VF2 (P42/mnm): theory against experiment

Lattice constant c: calculated: DFT-PBEsol 3.238 Å; DFT-PBE 3.286 Å | lab: 3.235 Å (diffraction); 3.24 Å (rutile, X-ray diffraction); 3.237 Å (rutile)
Curie-Weiss temperature: calculated: r²SCAN+U -20 K; r²SCAN+U+rVV10 fit to orders -21 K | lab: -90 K (rutile, magnetic susceptibility); -80 K (tetragonal)
Density: calculated: DFT-r2SCAN 3.98 g/cm³; DFT-PBE 3.854 g/cm³; r²SCAN+U+rVV10 3.98 g/cm³; r²SCAN+U 3.94 g/cm³; r²SCAN+rVV10 4.02 g/cm³; DFT-PBEsol 4.059 g/cm³ | lab: 3960 kg/m³, or 3.96 g/cm³ (tetragonal)
Néel temperature: calculated: r²SCAN+U 4.1 K | lab: 7 K (rutile, helimagnetic ordering)
Lattice constant a: calculated: DFT-PBEsol 4.726 Å; DFT-PBE 4.829 Å | lab: 4.8 Å (rutile, X-ray diffraction)
Volume: calculated: DFT (LDA) 11.56 Å³/atom; PBE+U 13.28 Å³/atom; WC 12.14 Å³/atom; DFT-r2SCAN 12.38 Å³/atom; r²SCAN+U+rVV10 12.37 Å³/atom; SevenNet-l3i5 (machine-learned potential) 13.24 Å³/atom; DFT-PBE 12.77 Å³/atom; r²SCAN+rVV10 12.24 Å³/atom; DFT-PBEsol 12.05 Å³/atom; PW91 12.73 Å³/atom; MACE-MPA-0 (machine-learned potential) 13.02 Å³/atom; CHGNet 0.3.0 (machine-learned potential) 13.19 Å³/atom; r²SCAN+U 12.51 Å³/atom; PET-OMat-S (machine-learned potential) 13.23 Å³/atom | lab: 12.44 Å³/atom (diffraction)